Simulation summary

formula; symmetry; method; a [Å]; b-axis length [Å]; unit cell dimension c [Å]; observed
orthorhombic NiLuC₂; No. 38; PBE0; 3.470; 4.445; 5.948; a = 3.447, b = 4.473, c = 5.979 Å (orthorhombic CeNiC2-type, Amm2 setting, powder XRD, on the paper's own axes)